Calculated properties

When rhombohedral silver fulminate (AgCNO) is calculated with r2SCAN+rVV10, the volume is 15.9 Å^3/atom. In the lab, AgCNO (R-3) shows a volume of 16.27 Å³/atom (diffraction).